DFT (r2SCAN) run on CaPt4Sn2Y [P-6m2, No. 187], Au at the Pt position (Au_Pt) (next to 3 Ca, 4 Pt, 3 Sn and 1 Y), 1/16 substitution finished: ΔE_sub = 0.42 eV
rVV10 run on Sb2SeTe2 [P2/m, No. 10] (remark: without LO-TO splitting) finished: highest Γ-point phonon frequency = 167 cm⁻¹; vs experiment: Sb2SeTe2 (rhombohedral tetradymite-type, R-3m): highest zone-centre phonon = 168 cm⁻¹ (300 K, polarised micro-Raman)
BEEF-vdW run on ScRu4Sn6 [I-42m], (100) surface, 10.2 Å film finished: workfunction = 4.40 eV
DFT (r2SCAN) run on cubic double perovskite AlO6Sr2Ta, Lu at the Sr position (Lu_Sr), 1/8 substitution finished: ΔE_sub = 2.09 eV
DFT (r2SCAN) run on In5NP3As [Cm], (010) surface, 6.1 Å film finished: surface energy σ = 0.73 J/m^2
HISS run on ordered In0.6Ga0.4As0.4Sb0.6(100) [I-4m2, No. 119], 8.7-Å-thick slab finished: valence band maximum below the vacuum level = 5.05 eV
DFT (r2SCAN) run on CSZr2 MAX phase, neutral Zr vacancy defect (Vac_Zr), cell size N_atoms = 32 finished: mean outward relaxation of the nearest neighbours around the defect = 0.124 Å, maximum change in position of a host atom = 0.124 Å
hybrid DFT (HSE06) run on AgCa2Zn5 [P2_1/m, No. 11], neutral Zn vacancy defect (Vac_Zn) (8-fold site), cell size N_atoms = 32 finished: density of states within about 0.4 eV of the Fermi energy = 0.396 states/eV per atom
hybrid DFT (HSE06) run on CsNa2P [Pmmn, No. 59], Rb at the Cs position (Rb_Cs), 1/8 substitution finished: calculated largest E_g near the Fermi energy = 0.903 eV, calculated HOMO-LUMO energy gap ΔE_HL = 0.903 eV
DFT (r2SCAN) run on rock-salt CdTe [Fm-3m, No. 225] finished: bulk modulus B_0 = 54 GPa; vs experiment: bulk modulus = 68.7 GPa (6-coordinate, high-pressure phase)
DFT (PBEsol) run on Co2Ni3Al3 [Amm2] finished: mass density = 6.933 g/cm^3, avg. NN distance r_NN = 2.416 Å, cell parameter a = 3.733 Å, cell length b = 7.394 Å, c lattice constant = 6.506 Å, average distance from Co to its 8 nearest neighbors = 2.470 Å
r2SCAN+SOC run on Cu2Ta [P6/mmm, No. 191], Nb at the Ta position (Nb_Ta), 1/12 substitution finished: density of states within about 0.4 eV of the Fermi energy = 0.322 states/eV per atom
DFT (PBEsol) run on Ag2GeTe3(100) [Imm2, No. 44], 8.9-Å-thick slab finished: surface energy σ = 0.27 J/m^2
r2SCAN+SOC run on Mo3Si4 [I4/mmm, No. 139], neutral Si antisite on the Mo site (Si_Mo) (14-fold site), 35-site supercell, μ_Si at the Si-rich limit (remark: doubtful: it includes the strain energy of another functional's geometry) finished: energy of formation = 1.61 eV
DFT (PBEsol) run on O8ScTa2Y [P2, No. 3], neutral Ta vacancy defect (Vac_Ta) (site 1 of 2), cell size N_atoms = 24 finished: net μ_spin per cell = 5 μB, maximum site-projected spin moment = 0.723 μB
DFT (PBEsol) run on D024 ZrPt3 [P63/mmc], Y substituting for Zr (site 2 of 2), 1 in 8 finished: ΔE_sub = 0.11 eV
hybrid DFT (HSE06) run on CuInSn2 [P4/mmm] (remark: doubtful: it includes the strain energy of another functional's geometry) finished: formation energy from the elements = 0.11 eV per atom
DFT (LDA) run on AuY2Zn [P4/mmm, No. 123], neutral Y antisite on the Zn site (Y_Zn), supercell size: 32 atoms, reference: pure elements (remark: doubtful: it includes the strain energy of another functional's geometry) finished: energy of formation = 1.22 eV
DFT (r2SCAN) run on Ag5InSr [I-4m2, No. 119] finished: V/N = 21.0 Å^3/atom
DFT (r2SCAN) run on Hf6PtSn [Pm-3, No. 200], Cu at the Pt position (Cu_Pt), 1/4 substitution finished: density of states within about 0.4 eV of the Fermi energy = 0.854 states/eV per atom
DFT (r2SCAN) run on Pb8Te, (001) film, about 10 Å thick, with Sn for the outermost Pb finished: density of states within about 0.2 eV of the Fermi energy = 0.489 states/eV per atom
DFT (LDA) run on AsSn, slab model of the (10-10) surface, roughly 10 angstroms thick finished: workfunction = 4.98 eV
DFT (PBEsol) run on GaScY [Pnma, No. 62] finished: formation energy from the elements = -0.51 eV per atom
hybrid DFT (HSE06) run on AgAuBInSe4 [I-4, No. 82] finished: calculated bandgap energy = 1.06 eV